1. rutile titanium dioxide, +0.5% biaxial strain parallel to (001): AM05 (remark: without LO-TO splitting) highest phonon wavenumber at q = 0 (without LO–TO splitting) 780 cm-1 [expt.: unstrained TiO2 (rutile, P42/mnm): highest zone-centre phonon = 826 cm⁻¹ (Raman)]
2. Al3AsP2 (space group P3m1): GFN1-xTB (tight binding) (remark: without LO-TO splitting) highest phonon wavenumber at q = 0 (without LO–TO splitting) 414 cm-1
3. Cd2Co3O5 (space group I-4m2): PET-OMat-S (machine-learned potential) (remark: without LO-TO splitting) highest phonon wavenumber at q = 0 (without LO–TO splitting) 497 cm-1
4. Al8S2Se3Te3 (space group P3m1): MACE-MPA-0+D3(BJ) (machine-learned potential) (remark: without LO-TO splitting) highest phonon wavenumber at q = 0 (without LO–TO splitting) 408 cm-1